DFT results

With r2SCAN+rVV10, we obtain for the (001) surface of CaHI [P4/nmm] (ending in I over Ca) a surface energy of 0.13 J/m².
Calculations on a substitutional Ho impurity at the Ga site (Ho_Ga) in ordered Ga₀.₇₅Al₀.₂₅N [P-43m, No. 215] with r2SCAN with HSE06 band edges (remark: 4f levels left out) yield a transition level above valence band (+1/0) of 0.16 eV and a transition level below conduction band (+1/0) of 3.47 eV.
With r2SCAN+rVV10, we obtain for indium(III) selenide (In₂Se₃) [P-3m1, No. 164] a volume of 25.9 Å³ per atom. As measured, In2Se3 (R-3m) has a volume of 27.85 Å³/atom (diffraction).
With r2SCAN+rVV10, we obtain for a (101) slab of vanadyl molybdate (VMoO₅) [P4/n, No. 85] (terminated by half a layer of O, with O, half a layer of O and Mo beneath) a surface energy of 0.65 J/m².
With r²SCAN, we obtain for a substitutional Ca impurity at the Zr site paired with a substitutional Mg impurity at the Zr site (Ca_Zr–Mg_Zr) in m-zirconia (remark: the host may rearrange around Ca_Zr–Mg_Zr(-1)) a binding energy (positive if they attract) (Ca_Zr(-1) + Mg_Zr(0) → Ca_Zr–Mg_Zr(-1)) of 1.18 eV.
With HSE06, we obtain for Ta vacancy in M-YTaO4 [C2/c] (remark: further charges may be stable) a transition level above valence band (+2/+1) of 1.21 eV, a transition level below conduction band (+2/+1) of 4.50 eV, a transition level above valence band (+1/0) of 1.30 eV, a transition level below conduction band (+1/0) of 4.41 eV, a transition level above valence band (0/-1) of 2.14 eV and a transition level below conduction band (0/-1) of 3.58 eV.
Calculations on a substitutional Cl impurity at the S site (Cl_S) in tetragonal silicon disulfide [I-42d, No. 122] with HSE06 yield a transition level above valence band (+1/0) of 2.66 eV, a transition level below conduction band (+1/0) of 1.54 eV, a transition level above valence band (0/-1) of 3.02 eV and a transition level below conduction band (0/-1) of 1.18 eV.
Calculations on a Cd vacancy (V_Cd) in chalcopyrite cadmium silicon phosphide with HSE06 (remark: further charges may be stable) yield a transition level above valence band (+2/-1) of 0.26 eV, a transition level below conduction band (+2/-1) of 1.75 eV, a transition level above valence band (-1/-2) of 0.67 eV and a transition level below conduction band (-1/-2) of 1.35 eV.